Calculated properties

We ran WC on TiCu2Ga [Fm-3m] and found that its electronic DOS in a window of about ±0.2 eV centered on the Fermi energy is 0.409 states/eV per atom and its ⟨v_F⟩ is 5.096 10⁵ m/s.

When RuTaTiW [F-43m, cubic] (constrained to the TaWMoRu lattice) is calculated with PBEsol, the room-temperature resistivity is 10 μΩ-cm.

When A15 AuV3 [Pm-3n, cubic] is calculated with LDA, the electronic DOS in a window of about ±0.2 eV centered on the Fermi energy is 1.724 states/eV per atom.

We ran PBE on AlHfN4Zr2 [I-4m2, tetragonal] and found that its cell volume per atom is 11 Å³/atom.

When zinc telluride [F-43m, cubic] (uniaxial strain ε = +2% along [111]) is calculated with vdW-DF-C09, the directionally averaged hole effective mass (harmonic mean) is 0.182 m_0, the strain energy is 2.589 meV atom⁻¹ and the σ_uniaxial (tensile > 0) is 1.393 GPa. As measured, unstrained ZnTe (zincblende, F-43m) has a hole mass of 0.6 m_e.

When CuIrNb2 [Pmm2, orthorhombic] is calculated with PBE, the formation energy is -0.2 eV per atom.

When Cu2O [Pn-3m] (+1% uniaxial strain along [001]) is calculated with GW (G0W0@PBEsol), the calculated direct gap E_g,dir is 1.253 eV. As measured, unstrained Cu2O (Pn-3m) has a band gap of 2.1 eV (direct).

When Ti [P6/mmm] is calculated with PET-MAD-S 1.6 (machine-learned potential), the cell volume per atom is 17 Å³/atom. In the lab, Ti (P63/mmc) shows a volume of 17.66 Å³/atom (diffraction).

We ran LDA on zinc-blende CdS [F-43m] (-2.25% biaxial strain in the (111) plane) and found that its calculated direct gap E_g,dir is 1.120 eV. Experiment gives unstrained CdS (sphalerite, F-43m) a band gap of 2.42 eV (298 K).

When cubic Laves phase Pd2Sr is calculated with LDA, the cell volume per atom is 19 Å³/atom. When Pd2Sr (Fd-3m) is measured, the volume is 19.97 Å³/atom (diffraction).

When AlBaGeH [P3m1, trigonal] (at 4 gigapascals) is calculated with PBEsol, the modulus of rigidity (Hill average) is 47.16 GPa, the Hill Young's modulus E_H is 114.4 GPa, the elastic constant C11 is 159.7 GPa, the elastic constant C12 is 41.84 GPa and the elastic constant C13 is 41.05 GPa.

When rutile SnO2 [P42/mnm] (-1% biaxial strain in the (001) plane) is calculated with r2SCAN, the cell volume per atom is 12 Å³/atom. In the lab, unstrained SnO2 (P42/mnm) shows a volume of 11.91 Å³/atom (diffraction).

We ran PBEsol on 1T-palladium ditelluride (biaxially strained by +2.4% in the (0001) plane, cell otherwise fixed) and found that its min. optical phonon freq. at Γ (imag. as negative) is 74.50 1/cm, its phonon resistivity ρ_ph perpendicular to c at T = 300 K is 20.24 μΩ-cm, its phonon-limited resistivity along the c axis at 300 K is 25.40 μΩ-cm, its electron-phonon coupling strength λ is 0.510 and its mean free path l_e of conduction electrons at 300 K is 7.138 nm. As measured, unstrained PdTe2 (CdI2 type, P-3m1) has a resistivity of 60 μΩ cm (ceramic, 300 K, electrical resistivity). As measured, unstrained PdTe2 (CdI2-type, P-3m1) has a resistivity of 70 μΩ cm (single crystal, in the basal plane, 300 K, electrical transport). As measured, unstrained PdTe2 (P-3m1) has an electron–phonon coupling constant of 0.59 (polycrystal, by McMillan's formula, McMillan formula with mu* = 0.13).

We ran PET-OMat-S (machine-learned potential) on B2NiW2 [Immm, orthorhombic] and found that its formation energy is -0.4 eV per atom.

We ran PET-OMAD-S (machine-learned potential) on C2SiTi [P-4m2, tetragonal] and found that its incompressibility is 184 GPa.

When Mg2SiO4 [Fd-3m] (at 5 GPa) is calculated with PET-MAD-S 1.6 (machine-learned potential), the cell volume per atom is 9 Å³/atom. Experiment gives Mg2SiO4 (Fd-3m) at ambient pressure a volume of 9.36 Å³/atom (diffraction).